First-principles data

Task: estimate the DFT-PBE result for Ga2Al2N3Sb [P3m1].
Answer: theoretical density 4.895 g cm⁻³, average nearest-neighbour interatomic distance 2.042 Å, length of lattice vector a 3.154 Å, unit cell dimension c 14.07 Å and average distance from the Sb site to its 4 nearest neighbors 3.061 Å

Q: What does DFT-PBE give for tetragonal Ga₂AsBi [P4̄m2]?
A: The theoretical density is 6.170 g cm⁻³, the average nearest-neighbour interatomic distance is 2.603 Å, the length of lattice vector a is 4.307 Å, the unit cell dimension c is 6.142 Å and the average distance from the Bi site to its 4 nearest neighbors is 2.737 Å.

Task: estimate the DFT-PBE result for half-Heusler LaPtBi.
Answer: theoretical density 10.66 g cm⁻³, average nearest-neighbour interatomic distance 3.017 Å, length of lattice vector a 6.968 Å and average distance from the La site to its 4 nearest neighbors 3.017 Å
Experimentally, LaPtBi (F-43m) has a = 6.83 Å.

Task: estimate the DFT-PBEsol result for tetragonal ordered Hf₀.₅Zr₀.₅Se₂ [P4/nbm].
Answer: theoretical density 7.010 g cm⁻³, average nearest-neighbour interatomic distance 2.628 Å, length of lattice vector a 6.569 Å, unit cell dimension c 6.430 Å and average distance from the Se site to its 10 nearest neighbors 3.121 Å

Q: What does DFT-r2SCAN give for spinel CdAl₂O₄?
A: The theoretical density is 5.190 g cm⁻³, the average nearest-neighbour interatomic distance is 1.965 Å, the length of lattice vector a is 8.385 Å and the average distance from the Al site to its 6 nearest neighbors is 1.940 Å.

Task: estimate the DFT-r2SCAN result for GeSi2 [P3m1].
Answer: theoretical density 3.412 g cm⁻³, average nearest-neighbour interatomic distance 2.375 Å, length of lattice vector a 3.879 Å, unit cell dimension c 19.24 Å and average distance from the Ge site to its 4 nearest neighbors 2.399 Å

Task: estimate the PBE+D3(BJ) result for ZnSnN2 [P-6m2].
Answer: theoretical density 5.916 g cm⁻³, average nearest-neighbour interatomic distance 1.994 Å, length of lattice vector a 3.454 Å, unit cell dimension c 5.762 Å and average distance from the Sn site to its 3 nearest neighbors 1.994 Å

Task: estimate the DFT-PBE result for rhombohedral Lu₂O₃ [R3̄].
Answer: theoretical density 8.935 g cm⁻³ and average nearest-neighbour interatomic distance 2.193 Å
Experiment gives Lu2O3 (Ia-3) a density of 9.4 g/cm³ (powder).

Q: What does DFT (LDA) give for zinc-blende CdSe (+0.5% uniaxial strain along [110])?
A: The theoretical density is 5.831 g cm⁻³, the average nearest-neighbour interatomic distance is 2.606 Å, the min. Se–1NN distance is 2.606 Å, the longest center-to-vertex distance in the Se coordination polyhedron is 2.607 Å and the mean transverse normal strain is -0.195 %.
When unstrained CdSe (zinc blende, F-43m) is measured, the density is 5.66 g/cm³.

Q: What does DFT-PBE give for KBe2BO3Cl2 [R32]?
A: The theoretical density is 2.048 g cm⁻³, the average nearest-neighbour interatomic distance is 1.792 Å, the length of lattice vector a is 4.485 Å, the unit cell dimension c is 26.09 Å and the avg. 1NN shell distance (Cl site) is 2.104 Å.

Q: What does DFT-PBEsol give for rhombohedral W₃Nb₃Co₇ [R3m]?
A: The theoretical density is 12.44 g cm⁻³, the average nearest-neighbour interatomic distance is 2.482 Å, the length of lattice vector a is 4.742 Å, the unit cell dimension c is 25.55 Å and the avg. 1NN shell distance (Nb site) is 2.816 Å.

Q: What does DFT-r2SCAN give for hexagonal ordered Ge₀.₅Sn₀.₅O₂ [P6₃mc]?
A: The theoretical density is 2.891 g cm⁻³, the average nearest-neighbour interatomic distance is 1.751 Å, the length of lattice vector a is 5.922 Å, the unit cell dimension c is 9.658 Å and the average distance from the Sn site to its 4 nearest neighbors is 1.905 Å.

Task: estimate the DFT-PBE result for orthorhombic ordered HgS₀.₈Se₀.₂ [Immm].
Answer: theoretical density 9.032 g cm⁻³, average nearest-neighbour interatomic distance 2.760 Å, length of lattice vector a 3.929 Å, unit cell dimension b 5.725 Å, unit cell dimension c 19.78 Å and average distance from the Hg site to its 6 nearest neighbors 2.813 Å

Task: estimate the rev-vdW-DF2 result for NiPSe3 [C2/m].
Answer: theoretical density 5.138 g cm⁻³, average nearest-neighbour interatomic distance 2.292 Å, length of lattice vector a 6.137 Å, unit cell dimension b 10.64 Å, unit cell dimension c 6.756 Å and lattice angle β of the conventional cell 107.0 °
Measurements on it find a = 6.13, b = 10.617, c = 6.868 Å (295 K, powder X-ray diffraction, on the paper's own axes).

Q: What does DFT-r2SCAN give for cubic perovskite BaGeO₃ (started as C2/m)?
A: The theoretical density is 7.110 g cm⁻³, the average nearest-neighbour interatomic distance is 2.122 Å, the length of lattice vector a is 3.920 Å and the min. NN distance for Ba is 2.772 Å.
Experimentally, BaGeO3 (hexagonal) has a density of 4.73 g/cm³.

Task: estimate the DFT-PBE result for normal spinel CoGa₂O₄ (-1% uniaxial strain along [110]).
Answer: theoretical density 5.804 g cm⁻³, average nearest-neighbour interatomic distance 1.996 Å, min. Co–1NN distance 1.985 Å, longest center-to-vertex distance in the Co coordination polyhedron 1.991 Å and mean transverse normal strain 0.305 %